PET-MAD-S 1.6 (machine-learned potential) gives WMgBa2Se6 (Fm-3m, #225) a Voigt–Reuss–Hill shear modulus of 25.03 GPa, a VRH Young's modulus of 65.67 GPa, a C11 of 96.90 GPa, a C12 of 38.86 GPa, a C44 of 22.67 GPa and a Poisson's ratio from the Hill-averaged bulk and shear moduli of 0.312.
GGA-PBEsol gives RhAg3 (Pm-3m, #221) a volume per atom of 15.8 Å³/atom.
GGA-PBEsol gives MgB2 (P6/mmm, #191) (on the lattice of LuB2) (remark: without LO-TO splitting) a highest optical phonon frequency at Γ of 639 1/cm.
PET-MAD-S 1.6 (machine-learned potential) gives GaAl2As3 (I-4m2) an orientation-averaged phonon thermal conductivity at 300 K of 41.04 W/mK, a κph(300 K) perpendicular to the c axis of 44.59 W/mK and a κl,avg (300 K, no isotope scattering) of 41.55 W/mK.
MACE-MPA-0 (machine-learned potential) gives AlB2-type YB2 (P6/mmm) (+2% uniaxial strain along [11-20]) a volume per atom of 12.1 Å³/atom. Measurements on unstrained YB2 (P6/mmm) find a volume of 11.98 Å³/atom (diffraction).
PET-MAD-S 1.6 (machine-learned potential) gives B2 GaRu (+1% biaxial strain in the (110) plane) a volume per atom of 13.6 Å³/atom. Experiment gives unstrained GaRu (Pm-3m) a volume of 13.64 Å³/atom (diffraction).
GGA-PBE gives NiTiGe half-Heusler a C44 of 93.15 GPa, a Poisson's ratio from the Hill-averaged bulk and shear moduli of 0.261, an aggregate compressional wave velocity VP of 6.256 km s⁻¹, an isotropic aggregate VS of 3.560 km s⁻¹ and a Debye temperature (elastic) of 476.2 K.
PET-OMAD-S (machine-learned potential) predicts that TiN has a Voigt–Reuss–Hill shear modulus of 166.3 GPa, a VRH Young's modulus of 417.1 GPa, a C11 of 594.8 GPa, a C12 of 126.8 GPa, a C44 of 131.9 GPa and a maximum zone-centre phonon frequency ω_max of the modelled cell of 575.6 1/cm. In experiments on it, the shear modulus is 176.2 GPa, the Young's modulus is 450 GPa (298 K), the C11 is 631 GPa (cubic), the C12 is 165 GPa (cubic) and the C44 is 163 GPa (cubic).